{"formula": "Gd(OH)2Cl", "sg": "P4mm", "xc": "r2SCAN+rVV10", "net moment [μB/atom]": 0.00}
{"formula": "Ni4Be3P", "sg": "Im-3m, #229", "xc": "DFT-r2SCAN", "net moment [μB/atom]": 0.00}
{"formula": "PtTh2Cl2", "sg": "P-3m1", "xc": "r2SCAN+rVV10", "energy above competing phases [meV/atom]": 31, "states at Fermi level [per eV per atom]": 0.46}
{"formula": "NaScS2", "sg": "R-3m, #166", "xc": "DFT-PBE", "energy of formation [eV/atom]": -1.76}
{"formula": "CsKSbCl6", "sg": "P-1, #2", "xc": "HSEsol", "net moment [μB/atom]": 0.00}
{"formula": "HeFe2F6", "sg": "Fm-3m, #225", "xc": "r2SCAN+U fit to orders, Monte Carlo", "Néel temperature by the fit to orders [K]": 460}
{"formula": "HgTcO4", "sg": "R-3", "xc": "DFT-r2SCAN", "density [g/cm³]": 4.37, "energy above competing phases [meV/atom]": 50, "cohesive energy [eV/atom]": 4.20}
{"formula": "Pb2ThGe2O8", "sg": "P3, #143", "xc": "DFT-r2SCAN", "volume [Å³/atom]": 16.2}
{"formula": "TlAlMo2O8", "sg": "P-3m1, #164", "xc": "DFT-HSE06", "calculated least direct gap [eV]": 5.32}
{"formula": "Na2ZrCl6", "sg": "R-3, #148", "observed": "Na2ZrCl6 (P-3m1): density = 2.43 g/cm³ (298 K)", "xc": "HSE06+D3", "calculated least direct gap [eV]": 4.95, "density [g/cm³]": 2.60, "energy above competing phases [meV/atom]": -19}
{"formula": "FeAuO2", "sg": "R-3m, #166", "xc": "DFT-r2SCAN", "density [g/cm³]": 9.55, "energy above competing phases [meV/atom]": 39, "cohesive energy [eV/atom]": 4.49}
{"formula": "BaHfF6", "sg": "Cmme, #67", "xc": "DFT-PBE", "net moment [μB/atom]": 0.00}
{"formula": "ilmenite-type MnGeO3", "observed": "ordered moment = 4.6 μB (for Mn, 4.2 K, time-of-flight neutron powder diffraction)", "xc": "r2SCAN+U", "largest atomic moment [μB]": 4.16, "magnetisation [T]": 0.00, "lead of parallel spins over the best other order [meV per magnetic atom]": -41}
{"formula": "Cs2TlSrBr5", "sg": "P21/m, #11", "xc": "r2SCAN+rVV10", "calculated least direct gap [eV]": 3.78}
{"formula": "CoAsO4", "sg": "Imma, #74", "case": "without spin polarization", "xc": "r2SCAN+U", "energy of formation [eV/atom]": -1.15}
{"formula": "Rb2AlS2I", "sg": "C2/m, #12", "xc": "HSEsol", "energy of formation [eV/atom]": -1.49}